First-principles data

Formula	Symmetry	Case	Method	Remark	Result	measured
TiSnS	P3m1	-	PBE	-	density of states within about 0.2 eV of the Fermi energy 0.559 states/eV per atom; average Fermi velocity 3.920 10⁵ m/s	-
Sb2Se2Te	R-3m	-	HSEsol	-	calculated band gap 0.66 eV	-
MgCl2 (magnesium chloride)	-	2D sheet	LDA	-	ΔHf -2.16 eV per atom	-
Y2HfTiO7 (yttrium hafnium titanium oxide)	Cm	-	PBE	-	ΔHf -3.44 eV per atom	-
ordered Sn0.5Si0.5C	P-4m2	[100] axis strained by +1.6%, remaining dimensions unchanged	PBE	-	mean distance to the closest neighbouring atom 2.005 Å; shortest center-to-vertex distance in the Si coordination polyhedron 1.946 Å; largest Si–ligand distance in the first coordination shell 1.963 Å	-
intermetallic NiCo5Pd2	P3m1	biaxial ε∥ = -1.5%, (0001) plane	LDA	-	magnetic moment per atom 1.10 μB per atom	-
AlGa2P3	I-4m2	-	PBEsol	-	mean atomic volume 20.2 Å³/atom	-
Y2ScAlO6	I4/m	at 4 GPa	PBE	-	calculated band gap 3.39 eV	-
TaCu	P4/mmm	-	PET-OMAD-S (machine-learned potential)	-	ΔHf 0.09 eV per atom	-
K3Mo2O7Br	P63/mmc	-	AM05	doubtful: it includes the strain energy of another functional's geometry	ΔHf -2.06 eV per atom	-
Na4TeO5	P-1	at 8 gigapascals	HSE06@PBE	-	calculated direct gap Eg,dir 4.213 eV	-
AgCoO2 (silver cobalt oxide)	R-3m	-	WC	-	mean atomic volume 10.5 Å³/atom	-
ordered Hf0.4Zr0.6C	R-3m	-	PET-OMat-S (machine-learned potential)	-	elastic stiffness coefficient c44 169.3 GPa; Poisson's ratio (Voigt–Reuss–Hill average) 0.210; polycrystalline longitudinal sound velocity 7.018 km/s; polycrystalline transverse sound velocity 4.251 km/s; Debye temperature derived from elastic moduli 597.3 K	-
CdZn2S3 (cadmium zinc sulfide)	P3m1	+1.6% (0001) biaxial strain, out-of-plane dimension fixed	PBE	-	calculated band gap 1.47 eV	-
zinc blende BP	F-43m	-	PET-OMat-S (machine-learned potential)	-	mean atomic volume 11.7 Å³/atom	volume 11.68 Å³/atom (diffraction)
intermetallic SnPb3	Fm-3m	-	PBE	doubtful	average Fermi velocity 10.43 10⁵ m/s	-